formula & space group & system & method & remark & result & experimental value \\
\hline
Zr3Pb2B4 & P-3m1, no. 164 & - & r2SCAN+rVV10 & - & volume 15.3 Å³ per atom & - \\
CuV3O9 & P-6c2, no. 188 & - & r2SCAN & the magnetic order is undecided & largest atomic moment 1.07 μB; magnetisation 0.11 T; lead of parallel spins over the best other order 0.0 meV per magnetic atom & - \\
Ta4Nb3Te14 & C2/m, no. 12 & - & r2SCAN+rVV10 & - & density 8.25 g/cm³; energy above competing phases -3 meV/atom; cohesive energy 4.71 eV/atom; states at Fermi level 0.37 per eV per atom & - \\
Y5AgZnBi & Fmmm & - & r2SCAN & - & net magnetic moment 0.00 μB per atom & - \\
Hf3P2S2 & Cmmm, no. 65 & - & PBEsol & - & net magnetic moment 0.00 μB per atom & - \\
LaAu7Zn5 & Imm2 & - & r2SCAN & - & net magnetic moment 0.00 μB per atom & - \\
Zn3SnO2F6 & P2/m, no. 10 & (100)-oriented surface & r2SCAN+rVV10 & - & semilocal ionisation energy 8.55 eV; semilocal electron affinity 5.54 eV & - \\
orthorhombic BeSiN2 & Pna21 & gap: G0W0 & G0W0@r2SCAN & - & theoretical least direct gap by G0W0, before the exciton 7.59 eV & - \\
Pd4Al3Sn & P21, no. 4 & - & PBEsol & - & net magnetic moment 0.00 μB per atom & - \\
YInSe2 & R-3m, no. 166 & - & HSE06+D3 & - & formation energy -1.49 eV per atom & - \\
Sr4GeSi & R-3m & (0001) surface & the study of adsorption in HSE06+D4 (starting from r2SCAN's structures) & - & adsorption energy of S by HSE06+D4 -2.17 eV & - \\
Cs2HfW3O12 & P4332, no. 212 & (100)-oriented surface & r2SCAN & - & surface energy 0.73 J/m² & - \\
rhombohedral CaC6 & - & (0001)-oriented surface & r2SCAN+rVV10 & - & surface energy 0.57 J/m² & - \\
ZrNi4Si2 & P42/mnm, no. 136 & - & r2SCAN & - & shear modulus 92 GPa; Young's modulus 238 GPa & - \\
WCoBe & Imma, no. 74 & - & r2SCAN & - & density 12.39 g/cm³; energy above competing phases 16 meV/atom; cohesive energy 5.64 eV/atom; states at Fermi level 0.60 per eV per atom & - \\
HfVO3 & R-3, no. 148 & - & r2SCAN+U & - & energy above competing phases 61 meV/atom & - \\
Al5V5O20·H2O & P1, no. 1 & - & a fit to the RPA's screening (on r2SCAN's bands) & - & inverse range of the screening 1.15 Å⁻¹ & - \\
GeO2 & Pnma, no. 62 & - & HSE06 & - & theoretical least direct gap 5.07 eV; theoretical band gap with spin-orbit coupling 5.00 eV; density 4.51 g/cm³; energy above competing phases 80 meV/atom & GeO2 (amorphous): density 3.62 g/cm³; GeO2 (rutile, P42/mnm): band gap 4.6 eV (single crystal, spectroscopic ellipsometry), band gap 4.68 eV (10 K, optical absorption) \\
Pd7IrS8 & P-4, no. 81 & - & r2SCAN & - & density 7.16 g/cm³; energy above competing phases 55 meV/atom; cohesive energy 4.12 eV/atom & - \\
ScZrCo2Si2 & P21/m, no. 11 & (20-1)-oriented surface & r2SCAN & - & surface energy 2.10 J/m² & - \\
Cd3Te2Se & Cc & interstitial Cu & r2SCAN+rVV10 & sensitive to the k-mesh, may include the filling of a band & binding energy of one added Cu atom -1.90 eV & - \\
Cs3RbTlAl3S8 & P-1 & Be on Al's site & derived from HSE06, and from the study of a defect (r2SCAN, against HSE06's band edges, with one trapped carrier's self-interaction removed) & - & distance of the dopant's acceptor level from the nearer band edge 1.30 eV & - \\
AgMgBeAlTe4 & I-4, no. 82 & - & HSE06 & - & complexity factor of the holes in HSE06 0.9; hole mass in HSE06, in the lightest direction 0.48 mₑ; hole mass in HSE06, in the heaviest direction 0.66 mₑ; least vertical distance from the holes' band to the next, near its edge, in HSE06 0.05 eV; assured complexity factor of the holes in HSE06 0.9; assured density-of-states mass of the holes in HSE06 0.54 mₑ & - \\
Pt4GeAs7 & R3 & - & r2SCAN & - & density 10.49 g/cm³; energy above competing phases 26 meV/atom; cohesive energy 4.41 eV/atom; states at Fermi level 0.34 per eV per atom & - \\
LuNiSi2 & Cmcm, no. 63 & (111)-oriented surface, non-spin-polarized & r2SCAN & - & work function 4.04 eV & - \\
GeSiSe4 & I-4, no. 82 & - & HSE06 & - & theoretical band gap 3.03 eV & - \\
BaPtAl & P-6m2 & (0001) surface & r2SCAN & - & work function 1.77 eV & - \\
GdIn17Ga18As36 & P-4m2, no. 115 & - & r2SCAN+rVV10 & - & formation energy -0.39 eV per atom & - \\
BiSb & R3m, no. 160 & - & r2SCAN+D4 & - & bulk modulus 35 GPa & - \\
Ba2LaReO6 & C2/m & (112) surface & RPBE & relaxed again into space group P-1 & adsorption energy of CO by RPBE -0.46 eV; adsorption energy of H2O by RPBE -0.60 eV; adsorption energy of CO less that of H2O by RPBE 0.13 eV & - \\
Sr2Ag2SeSF2 & P4mm, no. 99 & - & r2SCAN+rVV10 & - & theoretical least direct gap 1.61 eV & - \\
KTlGaAlSe4 & P-42c & - & HSE06 & - & theoretical band gap 2.22 eV & - \\